DFT results

Within HSE06, a Br substitutional on I in Fr₂YInI₆ (space group #225) (1 in 24) is found to have a calculated maximum bandgap in the neighbourhood of the Fermi energy of 3.251 eV and a calculated E_LUMO − E_HOMO of 3.251 eV.

Within HSE06, a Si substitutional on Al (site 2 of 2) in In₄Al₂NP₅ (space group #6) (1 in 4) is found to have a calculated maximum bandgap in the neighbourhood of the Fermi energy of 0.305 eV and a calculated E_LUMO − E_HOMO of 0.000 eV.

O substituting for N (4-fold site) in NaN3 (space group R-3m) (1 in 39) was studied in HSE06 (remark: doubtful: the cell's symmetry or starting geometry may have kept it from a lower structure), where its calculated maximum bandgap in the neighbourhood of the Fermi energy equals 3.447 eV and its calculated E_LUMO − E_HOMO equals 1.722 eV.

Within HSE06, a Re substitutional on Zn in chalcopyrite ZnGeAs₂ (1 in 8) is found to have a calculated maximum bandgap in the neighbourhood of the Fermi energy of 0.682 eV and a calculated E_LUMO − E_HOMO of 0.000 eV. Measurements on undoped ZnGeAs2 (chalcopyrite, I-42d) find a band gap of 1.15 eV (300 K).

A Ru substitutional on Mg in wurtzite MgTe (1 in 18) was studied in DD-PBE0, where its calculated maximum bandgap in the neighbourhood of the Fermi energy equals 1.621 eV, its calculated E_LUMO − E_HOMO equals 1.621 eV, its net spin magnetisation per cell equals 2 Bohr magnetons and its maximum spin magnetic moment on a single atom equals 1.447 Bohr magnetons. When undoped MgTe (β, wurtzite, P63mc) is measured, the band gap is 3.49 eV (direct).

Within HSE06, a neutral He interstitial in Cs3NaMo2O8 (space group P-3m1) (28-atom cell) is found to have a calculated maximum bandgap in the neighbourhood of the Fermi energy of 6.179 eV and a calculated E_LUMO − E_HOMO of 6.179 eV.

A neutral Cs interstitial in Cs₂HgI₄ (space group #4) (28-atom cell) was studied in DD-PBE0, where its calculated maximum bandgap in the neighbourhood of the Fermi energy equals 1.805 eV and its maximum spin magnetic moment on a single atom equals 0.286 Bohr magnetons.

Within PBEsol, Sb substituting for Se in K5CoSeO2 (space group P4/mmm) (1 in 4) is found to have a calculated maximum bandgap in the neighbourhood of the Fermi energy of 0.909 eV and a calculated E_LUMO − E_HOMO of 0.000 eV.

Within HSE06, a Sb substitutional on Te (site 3 of 7) in Cd₃Zn₄Te₇ (space group #1) (1 in 14) is found to have a calculated maximum bandgap in the neighbourhood of the Fermi energy of 1.409 eV and a calculated E_LUMO − E_HOMO of 0.000 eV.

Br substituting for O (site 1 of 3) in SiO2 (space group C2/c) (2.78% Br) was studied in HISS, where its calculated maximum bandgap in the neighbourhood of the Fermi energy equals 3.479 eV, its calculated E_LUMO − E_HOMO equals 3.456 eV, its net spin magnetisation per cell equals 1 Bohr magnetons and its maximum spin magnetic moment on a single atom equals 0.140 Bohr magnetons. Measurements on undoped SiO2 (phase not stated) find a band gap of 9.0 eV (300 K).

Within evGW0@r²SCAN, a neutral Al-on-B antisite in AlB4N5 (space group I-4) (30-atom cell) is found to have a calculated maximum bandgap in the neighbourhood of the Fermi energy of 5.327 eV and a calculated E_LUMO − E_HOMO of 5.327 eV.

TaAs (space group #109) was studied in r²SCAN0 (remark: doubtful), where its calculated maximum bandgap in the neighbourhood of the Fermi energy equals 0.499 eV and its calculated E_LUMO − E_HOMO equals 0.499 eV.

Within HSE06, a F substitutional on O (site 2 of 2) in Ca₅CoO₆ (space group #12) (1 in 18) (remark: doubtful) is found to have a calculated maximum bandgap in the neighbourhood of the Fermi energy of 1.179 eV.

A Se substitutional on O (6-fold site) in Na₆S₂O₉ (space group #139) (1 in 18) was studied in PBEsol, where its calculated maximum bandgap in the neighbourhood of the Fermi energy equals 2.837 eV and its calculated E_LUMO − E_HOMO equals 2.837 eV.

double perovskite Sr₂AlTaO₆ (space group #225) was studied in DD-PBE0, where its calculated maximum bandgap in the neighbourhood of the Fermi energy equals 5.986 eV and its calculated E_LUMO − E_HOMO equals 5.986 eV.

Within MGGAC, a neutral Pb-on-S antisite in MgPbSSe (space group P2/m) (32-atom cell) is found to have a calculated maximum bandgap in the neighbourhood of the Fermi energy of 0.519 eV and a calculated E_LUMO − E_HOMO of 0.000 eV.

Within r²SCAN+D3(BJ), Br substituting for O (next to 1 Sn) in Ruddlesden-Popper Ba2SnO4 (space group I4/mmm) (1 in 20) is found to have a calculated maximum bandgap in the neighbourhood of the Fermi energy of 2.779 eV and a calculated E_LUMO − E_HOMO of 0.000 eV.

Within r²SCAN+rVV10, a Te substitutional on Br (2-fold site) in Rb₂NaScBr₆ (space group #87) (1 in 30) is found to have a calculated maximum bandgap in the neighbourhood of the Fermi energy of 2.234 eV and a calculated E_LUMO − E_HOMO of 0.000 eV.

Within r²SCAN, a neutral Se vacancy (site 6 of 6) in a sheet of Pt₂SSe₃ (36-atom cell) is found to have a calculated maximum bandgap in the neighbourhood of the Fermi energy of 0.736 eV and a calculated E_LUMO − E_HOMO of 0.736 eV.

A neutral O vacancy (2-fold site) in ScAgCr2O8 (space group I-4m2) (36-atom cell) was studied in RS-DDH (remark: doubtful), where its calculated maximum bandgap in the neighbourhood of the Fermi energy equals 1.772 eV.

A Fe substitutional on Ga in beta-GaSe (space group #194) (1 in 16) was studied in HSE06+D3(BJ) (remark: doubtful), where its calculated maximum bandgap in the neighbourhood of the Fermi energy equals 0.634 eV. When undoped GaSe (P63/mmc) is measured, the band gap is 2.0 eV.

GaAl2P2Sb (space group I-4m2) was studied in DD-r²SCANH, where its calculated maximum bandgap in the neighbourhood of the Fermi energy equals 1.779 eV and its calculated E_LUMO − E_HOMO equals 1.779 eV.

A neutral Al antisite on the Ga site (site 4 of 5) in Ga₅Al₃P₅As₃ (space group #1) (32-atom cell) was studied in LDA, where its calculated maximum bandgap in the neighbourhood of the Fermi energy equals 0.447 eV and its calculated E_LUMO − E_HOMO equals 0.447 eV.

ScGa3Al3N7 (space group Cm) was studied in PBEsol0, where its calculated maximum bandgap in the neighbourhood of the Fermi energy equals 4.816 eV and its calculated E_LUMO − E_HOMO equals 4.816 eV.

A Zr substitutional on Bi in tetragonal zircon BiVO₄ (space group #141) (1 in 6) was studied in HSE06, where its calculated maximum bandgap in the neighbourhood of the Fermi energy equals 2.788 eV, its calculated E_LUMO − E_HOMO equals 0.287 eV, its net spin magnetisation per cell equals 1 Bohr magnetons and its maximum spin magnetic moment on a single atom equals 0.402 Bohr magnetons.

Within HSE06, a Pb substitutional on Ga in SC16 GaAs (space group #205) (1 in 16) is found to have a calculated maximum bandgap in the neighbourhood of the Fermi energy of 0.271 eV and a calculated E_LUMO − E_HOMO of 0.000 eV. In experiments on undoped GaAs (F-43m), the band gap is 1.42 eV (300 K).

Within DD-PBE0, a Mg substitutional on Li in LiO (space group #136) (1 in 16) is found to have a calculated maximum bandgap in the neighbourhood of the Fermi energy of 5.275 eV, a calculated E_LUMO − E_HOMO of 5.275 eV, a net spin magnetisation per cell of 1 Bohr magnetons and a maximum spin magnetic moment on a single atom of 0.481 Bohr magnetons. When undoped LiO (P63/mmc) is measured, the optical gap is 3.0 eV (powder, 295 K, UV/Vis diffuse reflectance).

Within TASK, a F substitutional on O (4-fold site) in Ag₂In₂GeO₆ (space group #12) (1 in 18) is found to have a calculated maximum bandgap in the neighbourhood of the Fermi energy of 1.418 eV and a calculated E_LUMO − E_HOMO of 0.000 eV.

A neutral C interstitial in Ca₈AuBi₅ (space group #82) (28-atom cell) was studied in HSE12s (remark: doubtful), where its calculated maximum bandgap in the neighbourhood of the Fermi energy equals 0.452 eV and its calculated E_LUMO − E_HOMO equals 0.452 eV.

Within PBEsol, a Ca substitutional on Mg (site 2 of 3) in Mg₅Zn₃O₈ (space group #10) (1 in 10) is found to have a calculated maximum bandgap in the neighbourhood of the Fermi energy of 2.764 eV and a calculated E_LUMO − E_HOMO of 2.764 eV.

La substituting for Ca in CaMg2Ti2O7 (space group Imm2) (1 in 4) was studied in HSE06 (remark: doubtful: a hybrid seldom loses a moment, so this one has probably kept a false state from its start), where its calculated maximum bandgap in the neighbourhood of the Fermi energy equals 3.803 eV, its calculated E_LUMO − E_HOMO equals 0.000 eV, its net spin magnetisation per cell equals 0.000 Bohr magnetons and its maximum spin magnetic moment on a single atom equals 0.000 Bohr magnetons.

Within PBEsol, YScO₃ (space group #148) is found to have a calculated maximum bandgap in the neighbourhood of the Fermi energy of 4.444 eV and a calculated E_LUMO − E_HOMO of 4.444 eV. Experiment gives YScO3 (amorphous) a band gap of 6.0 eV (film).